Within DFT (PBEsol), a 2D sheet of Al$_{3}$InGa$_{2}$TeSe$_{5}$ is found to have an alloy formation energy referenced to the corresponding In$_{4}$Ga$_{2}$TeSe$_{5}$ and Al$_{4}$Ga$_{2}$TeSe$_{5}$ sheets of -2.509 meV per atom.
Within DFT (PBE), monoclinic Ag-Al compound Ag$_{2}$Al$_{3}$ (001) in #12 (slab thickness = 5.0 Å) is found to have an electron work function of 4.2 eV.
orthorhombic Ta-W-Mo compound TaW$_{2}$Mo in #35 was studied in PET-OMAD-S (machine-learned potential) (remark: without LO-TO splitting), where its highest phonon wavenumber at q = 0 (without LO–TO splitting) equals 227 cm-1.
tetragonal Ru-Al compound Ru$_{2}$Al$_{3}$ (001) in #139 (slab thickness = 21.4 Å) was studied in r2SCAN meta-GGA, where its electron work function equals 3.3 eV.
Within DFT (PBE), tetragonal MgCdGe$_{2}$P$_{4}$ in #82 is found to have a harmonic average of the effective mass of holes over crystal directions of 0.257 m_0.
monoclinic HfZrSe$_{4}$ (hafnium zirconium selenide) in #12 was studied in PBE+D3(BJ), where its formation energy from the elements equals -1.3 eV atom⁻¹.
The (100) surface of ScYO3 in C2/m (5.8 Å film) was studied in RPBE (remark: doubtful: it includes the strain energy of another functional's geometry), where its surface energy γ equals 0.6 J m-2.
Within DFT-LDA, a neutral As-on-Al antisite (next to 1 As and 3 Sb) in Al4As2SbP in R3m (32-atom cell) is found to have a M$_{tot}$ per cell of 0.090 μ_B and a maximum atom-resolved spin moment of 0.014 μ_B.
Within PET-MAD-S 1.6 (machine-learned potential), tetragonal Hf-Zr-Cu compound HfZrCu in #107 (remark: without LO-TO splitting) is found to have a highest phonon wavenumber at q = 0 (without LO–TO splitting) of 186 cm-1.
tetragonal Li-Cd compound LiCd in #123 was studied in DFT (PBE), where its B$_{0}$ equals 31 GPa.
Within DFT (PBE), trigonal Si$_{3}$C (11$\bar{2}$0) in #156 (slab thickness = 5.1 Å) is found to have an electron work function of 5.1 eV.
As measured, AgF (Fm-3m) has a volume of 14.89 Å³/atom (diffraction). Within SevenNet-0 (machine-learned potential), B2 silver monofluoride is found to have a cell volume per atom of 14 A^3/atom.
orthorhombic Ni-Fe compound NiFe (001) in #51 (slab thickness = 4.3 Å) was studied in PET-OMat-S (machine-learned potential), where its surface energy γ equals 2.1 J m-2.
Within r2SCAN meta-GGA, monoclinic Ge$_{2}$Sc$_{2}$SeTe$_{4}$ (010) in #8 (slab thickness = 8.6 Å) is found to have a VBM depth below vacuum of 5.0 eV.
tetragonal GeSiO$_{4}$ (100) in #113 (slab thickness = 8.7 Å) was studied in revPBE, where its E$_{vac}$ − E$_{CBM}$ equals 5.4 eV.
Within DFT (PBE), the (001) surface of monoclinic Zr$_{2}$Ti$_{3}$N$_{5}$ (zirconium titanium nitride) in #12 (slab thickness = 19.5 Å) is found to have an electron work function of 2.1 eV.
Within DFT (PBEsol), SnSiO4 in P21 is found to have a polycrystalline shear modulus in the Voigt-Reuss-Hill approximation of 25.28 GPa, a modulus of elasticity (Hill average) of 56.93 GPa, an ω$_{max}$(Γ) of the simulation cell of 1059 cm-1, a ν$_{H}$ of 0.126, a longitudinal sound speed in the polycrystalline material of 3.857 km/s and a transverse elastic wave velocity in the polycrystal of 2.523 km/s.
Within HSE06@PBE, orthorhombic Sn$_{2}$F$_{3}$I (110) in #63 (slab thickness = 4.1 Å) is found to have a calculated direct band gap of 3.721 eV.
The (11-20) surface of ScAgS2 in R3m (3.7 Å film) was studied in PET-OMAD-S (machine-learned potential), where its surface energy γ equals 0.4 J m-2.
trigonal FeNiSe$_{2}$ (iron nickel selenide) in #164 was studied in DFT (PBEsol), where its formation energy from the elements equals -0.2 eV atom⁻¹.
Within DFT (PBEsol), rhombohedral GaAlO$_{3}$ (gallium aluminum oxide) in #155 is found to have a static dielectric constant of 13.
Within r2SCAN meta-GGA, germanium replacing boron ($\mathrm{Ge_{B}}$) (site 3 of 3) in trigonal AlBP$_{2}$ in #156 (1 of 9 replaced) (remark: doubtful) is found to have a M$_{tot}$ per cell of 0.126 μ_B and a maximum atom-resolved spin moment of 0.019 μ_B.
Ruthenium replacing titanium ($\mathrm{Ru_{Ti}}$) in a sheet of Ti$_{2}$Cl$_{3}$Br$_{3}$ (1 of 8 replaced) was studied in RPBE, where its M$_{tot}$ per cell equals 6 μ_B and its maximum atom-resolved spin moment equals 0.780 μ_B.
A 2D sheet of rhombohedral As$_{2}$Se$_{3}$ (arsenic(III) selenide) in #166 (1 layer thick) was studied in r2SCAN+rVV10, where its VBM depth below vacuum equals 5.5 eV.
When AlAs (F-43m) is measured, the volume is 22.67 Å³/atom (diffraction). Within DFT (PBEsol), zincblende aluminum arsenide in #216 (remark: doubtful) is found to have a cell volume per atom of 23 A^3/atom.
Within DFT (PBE), orthorhombic PdPBr in #19 is found to have a cell length a of 5.767 angstrom, a b lattice parameter of 6.722 angstrom, a lattice parameter c of 6.750 angstrom, a density of 5.516 g/cm^3, a mean NN distance of 2.327 angstrom and a mean interatomic distance between phosphorus and its 4 nearest neighbouring atoms of 2.368 angstrom.
When Al2O3 (α, R-3c) is measured, the band gap is 8.8 eV (direct). Within TPSS, rhombohedral Al$_{2}$O$_{3}$ (aluminium oxide) in #148 is found to have a calculated maximum gap around the Fermi energy of 5.805 eV and a calculated ε(lowest unoccupied) − ε(highest occupied) of 5.805 eV.
trigonal SiGe$_{3}$ (11$\bar{2}$0) in #156 (H-capped slab of thickness 8.0 Å) was studied in DFT (PBEsol), where its E$_{vac}$ − E$_{CBM}$ equals 3.2 eV.
rhombohedral Zn$_{2}$SSe (11$\bar{2}$0) in #160 (slab thickness = 3.9 Å) was studied in DFT (PBE) (remark: doubtful: it includes the strain energy of another functional's geometry), where its surface energy γ equals 0.2 J m-2.
orthorhombic BaSrTiSnO$_{6}$ in #47 was studied in DFT (PBEsol), where its cell volume per atom equals 13 A^3/atom.
The (100) surface of orthorhombic HfZrO$_{4}$ (HZO) in #65 (slab thickness = 13.8 Å) was studied in DFT (PBE), where its mean NN distance equals 2.030 angstrom, its distance between the top and bottom atomic planes of the slab equals 13.22 angstrom and its shortest nearest-neighbor distance equals 1.962 angstrom.
orthorhombic In$_{2}$GaN$_{3}$ (indium gallium nitride) in #36 was studied in GFN1-xTB (tight binding), where its cell volume per atom equals 16 A^3/atom.